crystal & space group & system & lab value & method & remark & result \\
\hline
Ag$_2$Sb$_2$MnSe$_6$ & C2, No. 5 & C2 ordered phase, 67% dissimilar pairs & - & PBEsol+DMFT & - & largest screened d-shell local moment in the paramagnetic phase 4.342 μ_B; largest instantaneous d-shell magnetic moment 4.406 μ_B \\
V2AlB2 & Cmmm & - & - & v2-sregTM & - & magnetization M 0.32 μB/atom \\
hafnium zirconium nitride Hf$_2$Zr$_2$N$_3$ & R3m, No. 160 & - & - & PBEsol & - & volume per atom 13.2 Å3/atom \\
cadmium magnesium zinc oxide CdMgZn$_3$O$_5$ & P1, No. 1 & uniaxially strained by +2.4% along [010] & - & HSE06 & - & calculated E$_g$^dir 2.419 eV; E(ε) − E(0) 2.538 meV atom⁻¹; axial stress under uniaxial loading (tensile positive) 2.785 GPa \\
C$_{30}$H$_{15}$IN$_9$ & P1, No. 1 & external pressure of 1 GPa & C30H15IN9 (P1) at ambient pressure: volume = 12.37 Å³/atom (298 K, diffraction) & r²SCAN+D3(BJ) & doubtful: the cell isn't fully relaxed & volume per atom 11.1 Å3/atom \\
Hf$_5$Zn$_3$ intermetallic & P4/mmm, No. 123 & (001) biaxial strain, ε = -3% & - & PBEsol & - & volume per atom 18.3 Å3/atom \\
n-decane (C$_{10}$H$_{22}$) & - & external pressure of 1 GPa & - & CAM-B3LYP & - & calculated E$_g$^dir 11.53 eV \\
Ca3Fe2O4Cl2 & I4/mmm & - & - & r2SCAN & - & electronic DOS in a window of about ±0.4 eV centered on the Fermi energy 0.180 states/eV per atom; spin polarization near E$_F$ -54.37 %; highest spin moment of any atom 3.374 μ_B \\
vanadium cobalt silicide VCo$_2$Si$_3$ & R3m, No. 160 & uniaxially strained by +0.5% along [0001] & - & r2SCAN & - & volume per atom 12.9 Å3/atom \\
scandium gallium aluminum nitride Sc$_3$GaAl$_2$N$_6$ & Cm, No. 8 & uniaxially strained by +0.8% along [001] & - & BLYP & - & CBM effective mass 0.85 m_0 \\
cesium rubidium lanthanum oxide CsRbLa$_2$O$_4$ & P$\bar{6}$m2, No. 187 & uniaxially strained by -1% along [1$\bar{1}$00] & - & r2SCAN & - & median ħω of optical transitions 8.991 eV; E(ε) − E(0) 0.880 meV atom⁻¹; axial stress under uniaxial loading (tensile positive) -1.286 GPa \\
Hf4B2GeZn & P-6m2 & - & - & PBEsol+SOC & - & electronic DOS in a window of about ±0.2 eV centered on the Fermi energy 0.595 states/eV per atom \\
InGaBi$_2$ intermetallic & P$\bar{4}$m2, No. 115 & - & - & r2SCAN & - & elastic constant C$_{33}$ 57.13 GPa; elastic constant C$_{44}$ 24.31 GPa; Poisson's ratio (Voigt–Reuss–Hill average) 0.293; longitudinal sound speed in the polycrystalline material 3.009 km s⁻¹; aggregate shear-wave velocity V$_S$ 1.629 km s⁻¹; Θ$_D$ (elastic) 165.1 K \\
Cr$_4$Fe intermetallic & I4/m, No. 87 & - & - & MEAM (force field) & - & volume per atom 11.9 Å3/atom \\
Ga$_3$In$_3$Se$_4$Te$_2$ & - & two-dimensional structure & - & rSCAN & doubtful & E$_{vac}$ − E$_{CBM}$ 4.14 eV \\
cobalt boride Co$_2$B & I4/mcm, No. 140 & uniaxially strained by +0.5% along [110] & - & PBEsol & - & ⟨ε$_⊥$⟩ -0.179 % \\